Calculations on Pd6TiHf (space group No. 123) (1 + 1 superlattice) with HSE06 hybrid DFT (remark: doubtful: it includes the strain energy of another functional's geometry) yield a formation enthalpy of -0.90 eV/atom. Calculations on Ta3Fe2 (space group I4/mmm) with DFT-LDA yield a DOS within ~0.4 eV of E_F of 0.860 states/eV per atom, a spin polarization near the Fermi level of -0.63 % and a largest single-site spin moment (m_max) of 1.702 μB. With DFT (PBEsol), we obtain for cadmium tin nitride (space group No. 122) a volume of 15.5 Å3/atom. Calculations on HgCdAs4 (space group No. 22) with r2SCAN meta-GGA yield a DOS within ~0.4 eV of E_F of 0.087 states/eV per atom. Calculations on Nb2PB (space group No. 194) with DFT (PBEsol) yield a volume of 13.8 Å3/atom. With DFT (PBEsol), we obtain for PbZr3 (space group No. 194) a formation enthalpy of -0.22 eV/atom. Calculations on Ni2W (space group No. 63) with MS-PBEl (remark: doubtful: it includes the strain energy of another functional's geometry) yield a formation enthalpy of -0.04 eV/atom. With r²SCAN+rVV10, we obtain for MoSnTa2S6Se2 (space group No. 6) (2 + 2 superlattice) a formation enthalpy of -0.80 eV/atom. Calculations on Y2Si3Ge3 (space group No. 38) (1 + 1 superlattice) with vdW-DF yield a DOS within ~0.4 eV of E_F of 0.328 states/eV per atom. Calculations on Pt3Fe3NbTi (space group No. 47) (2 + 2 superlattice) with r2SCAN meta-GGA (remark: doubtful) yield a DOS within ~0.4 eV of E_F of 0.512 states/eV per atom, a spin polarization near the Fermi level of -67.85 % and a largest single-site spin moment (m_max) of 2.796 μB. Calculations on BSiGeAs (space group No. 81) (2 + 2 superlattice) with HSE06 hybrid DFT yield a formation enthalpy of -0.03 eV/atom. Calculations on Ni2TeSe6 (space group No. 162) with r2SCAN meta-GGA (remark: doubtful: it includes the strain energy of another functional's geometry) yield a formation enthalpy of -0.11 eV/atom. Calculations on PtLaGe2 (space group No. 63) with DFT (PBEsol) yield a formation enthalpy of -0.98 eV/atom. With DFT (PBEsol), we obtain for Mn8Co2PtFe (space group No. 6) (remark: doubtful) a magnetization M of 0.01 Bohr magnetons per atom. Calculations on CuCeOS (space group No. 129) with r2SCAN meta-GGA yield a DOS within ~0.4 eV of E_F of 0.700 states/eV per atom, a spin polarization near the Fermi level of 95.49 % and a largest single-site spin moment (m_max) of 0.915 μB. With DFT (PBEsol), we obtain for MnVRh2 (space group P4/mmm) (1 + 1 superlattice) (remark: not the ground state) a DOS within ~0.4 eV of E_F of 1.191 states/eV per atom, a spin polarization near the Fermi level of 5.93 % and a largest single-site spin moment (m_max) of 3.221 μB. With r2SCAN meta-GGA, we obtain for TlInNd2 (space group No. 123) a DOS within ~0.4 eV of E_F of 1.271 states/eV per atom, a spin polarization near the Fermi level of 54.28 % and a largest single-site spin moment (m_max) of 3.514 μB. In experiments on FeCo (Pm-3m), the volume is 11.66 Å³/atom (diffraction). With PET-OMat-S (machine-learned potential), we obtain for B2 FeCo a volume of 11.5 Å3/atom. Calculations on GaAlNi2Pd2Pt2 (space group No. 47) (2 + 2 superlattice) with DFT (PBEsol) yield a formation enthalpy of -0.53 eV/atom. With TM, we obtain for HfPd2Cu (space group P4/mmm) a DOS within ~0.4 eV of E_F of 0.824 states/eV per atom. Calculations on L12 Ni3Mn with HSE06 hybrid DFT (remark: doubtful: it includes the strain energy of another functional's geometry) yield a formation enthalpy of -0.21 eV/atom. Calculations on AlRe4W (space group No. 216) with HSE06 hybrid DFT yield a volume of 15.6 Å3/atom. Calculations on GaInY2C2O2 (space group No. 156) (1 + 1 superlattice) with DFT (PBEsol) yield an incompressibility of 145 GPa. With r2SCAN meta-GGA, we obtain for AuCsSeS (space group No. 10) (4 + 4 superlattice) a formation enthalpy of -0.72 eV/atom.